Simulation summary

Task: estimate the rVV10 result for SnO (Pmn2_1) (+2% biaxial strain parallel to (001), zero out-of-plane strain).
Answer: frequency of the lowest Γ-point optical mode (negative values denote imaginary frequencies) 93.89 cm^-1

Q: What does TM give for L12 CoPt3?
A: The total magnetic moment per atom is 0.69 Bohr magnetons per atom.
Experiment gives it a saturation moment per atom of 0.61 μB.

Task: estimate the PBEsol+DMFT result for ZrV2S4Se2 (P-3m1) (-2.25% biaxial strain parallel to (0001), zero out-of-plane strain).
Answer: largest long-lived d-shell local moment in the paramagnetic state 0.756 μB, largest instantaneous d-electron local moment 1.931 μB and quasi-particle mass in units of the bare band mass 1.712

Q: What does DFT (r2SCAN) give for Zr3NiAuCuAl3 (P-6)?
A: The a-axis length is 6.637 Å, the unit-cell parameter c is 4.002 Å, the calculated density is 7.330 g cm⁻³ and the ⟨dNN⟩ is 2.605 Å.